DFT (r2SCAN) predicts that MnB4 (Immm) (+0.5% biaxial strain in the (001) plane) has a magnetic moment of 0.1 μB/atom.
DFT (r2SCAN) gives Ba2UNiO6 (Fm-3m) a magnetic moment of 0.2 μB/atom.
r2SCAN+D3(BJ) gives Nb2WVS8 (Pmm2) (remark: doubtful) a magnetic moment of 0.2 μB/atom.
DFT (PBEsol) predicts that Fe3As (#194) has a magnetic moment of 1.5 μB/atom.
DFT (LDA) predicts that Rh2SrO6 (#162) has a magnetic moment of 0.0 μB/atom.
v2-sregTM predicts that Ni2VSi3 (#122) has a magnetic moment of 0.2 μB/atom.
hybrid DFT (HSE06) gives Ni2SiO4 spinel (-1.5% uniaxial deformation along [111]) a magnetic moment of 0.6 μB/atom.
DFT (LDA) predicts that Co3HoB2 (#191) has a magnetic moment of 0.7 μB/atom. In the lab, it shows a saturation moment per atom of 1.627 μB (magnetization at 4.2 K up to 7 T).
hybrid DFT (HSE06) gives PbCuDy (#186) a magnetic moment of 1.7 μB/atom.
DFT (PBEsol) gives CrInCs2I6 (#225) (remark: not the ground state) a magnetic moment of 0.3 μB/atom.
DFT (PBEsol) predicts that CoFe7B4 (Amm2) has a magnetic moment of 1.0 μB/atom.
DFT (PBEsol) gives tetragonal RuSrO3 (#140) (at 3 GPa) a magnetic moment of 0.3 μB/atom. In the lab, RuSrO3 (Pnma) at ambient pressure shows a saturation moment per atom of 0.32 μB.
SCAN predicts that PbCo2Nb (#225) has a magnetic moment of 0.7 μB/atom.
EV93 predicts that K2BaMnV2O8 (P-3m1) (+1% biaxial strain in the (11-20) plane) has a magnetic moment of 0.4 μB/atom.
DFT (r2SCAN) predicts that Pd5Pt2Fe2Mn (#123) has a magnetic moment of 1.2 μB/atom.
DFT (r2SCAN) predicts that SnIn2Fe6Sb (#187) (magnetic moments reversed on every other (11-20) plane) has a magnetic moment of 0.0 μB/atom.
DFT (r2SCAN) predicts that PdCo4Pt (#156) has a magnetic moment of 1.3 μB/atom.
DFT (r2SCAN) predicts that Mo4Cr3WMn4Ga4 (P-43m) (on the lattice of Mo4Cr3WMn4Al4) (remark: doubtful) has a magnetic moment of 1.2 μB/atom.
DFT (PBEsol) gives V2Y2O7 (#227) ((111) biaxial strain, ε = +1.5%) a magnetic moment of 0.2 μB/atom.
DFT (r2SCAN) gives NiCo2Fe5 (#160) a magnetic moment of 2.3 μB/atom.
WC predicts that hexagonal MnRb2F6 (FM ordering) has a magnetic moment of 0.3 μB/atom.
vdW-DF-C09 predicts that NiHgC4N4S4 (#82) has a magnetic moment of 0.1 μB/atom.
WC gives RuNi2Cu5 (C2/m) a magnetic moment of 0.2 μB/atom.
DFT (PBEsol) gives SnCoRhCeSi (#44) a magnetic moment of 0.0 μB/atom.